First-principles data

r²SCAN+rVV10 run on ScTe (#129) (remark: metallic, and in good metals electrons carry most of the heat) finished: r²SCAN Wiedemann-Franz electronic thermal conductivity κel at 300 K = 8.8 W m-1 K-1, B/G ratio = 1.73, longitudinal elastic wave velocity (vl) = 4.30 km/s, transverse acoustic velocity = 2.45 km/s, Debye sound velocity vD = 2.73 km/s, Debye temperature TD = 277 K, minimum lattice thermal conductivity = 0.60 W m-1 K-1
r2SCAN run on BaRhCuZn (R3m) (remark: metallic, and in good metals electrons carry most of the heat) finished: electron thermal conductivity ke at 300 K (WF law) = 35 W m-1 K-1, B/G ratio = 2.65, longitudinal elastic wave velocity (vl) = 3.67 km/s, transverse acoustic velocity = 1.84 km/s, Debye sound velocity vD = 2.06 km/s, Debye temperature TD = 217 K, minimum lattice thermal conductivity = 0.51 W m-1 K-1
r2SCAN run on TiTaNbIr (#216) (remark: metallic, and in good metals electrons carry most of the heat) finished: electron thermal conductivity ke at 300 K (WF law) = 40 W m-1 K-1, B/G ratio = 2.54, longitudinal elastic wave velocity (vl) = 5.07 km/s, transverse acoustic velocity = 2.58 km/s, Debye sound velocity vD = 2.89 km/s, Debye temperature TD = 340 K, minimum lattice thermal conductivity = 0.89 W m-1 K-1
r²SCAN+rVV10 run on SrIrSi (P4/nmm) (remark: metallic, and in good metals electrons carry most of the heat) finished: r²SCAN Wiedemann-Franz electronic thermal conductivity κel at 300 K = 32 W m-1 K-1, B/G ratio = 1.17, longitudinal elastic wave velocity (vl) = 3.67 km/s, transverse acoustic velocity = 2.32 km/s, Debye sound velocity vD = 2.55 km/s, Debye temperature TD = 263 K, minimum lattice thermal conductivity = 0.56 W m-1 K-1
r2SCAN run on LaMgPd (#189) (remark: metallic, and in good metals electrons carry most of the heat) finished: electron thermal conductivity ke at 300 K (WF law) = 11 W m-1 K-1, B/G ratio = 3.01, longitudinal elastic wave velocity (vl) = 3.82 km/s, transverse acoustic velocity = 1.83 km/s, Debye sound velocity vD = 2.06 km/s, Debye temperature TD = 213 K, minimum lattice thermal conductivity = 0.50 W m-1 K-1
r2SCAN run on La3S4 (I-43d) (remark: metallic, and in good metals electrons carry most of the heat) finished: electron thermal conductivity ke at 300 K (WF law) = 2.1 W m-1 K-1, B/G ratio = 2.98, longitudinal elastic wave velocity (vl) = 4.60 km/s, transverse acoustic velocity = 2.22 km/s, Debye sound velocity vD = 2.49 km/s, Debye temperature TD = 257 K, minimum lattice thermal conductivity = 0.60 W m-1 K-1 [expt.: Debye temperature = 227 K (calorimetric, low-temperature heat capacity)]
r2SCAN run on Fe4Ir2GaSi (#115) (remark: metallic, and in good metals electrons carry most of the heat) finished: PBEsol Wiedemann-Franz electronic thermal conductivity κel at 300 K = 52 W m-1 K-1, B/G ratio = 3.55, longitudinal elastic wave velocity (vl) = 4.97 km/s, transverse acoustic velocity = 2.25 km/s, Debye sound velocity vD = 2.54 km/s, Debye temperature TD = 325 K, minimum lattice thermal conductivity = 0.98 W m-1 K-1
r2SCAN run on LaTiNi2Ge2 (#164) (remark: metallic, and in good metals electrons carry most of the heat) finished: electron thermal conductivity ke at 300 K (WF law) = 16 W m-1 K-1, B/G ratio = 1.93, longitudinal elastic wave velocity (vl) = 5.34 km/s, transverse acoustic velocity = 2.96 km/s, Debye sound velocity vD = 3.29 km/s, Debye temperature TD = 379 K, minimum lattice thermal conductivity = 0.93 W m-1 K-1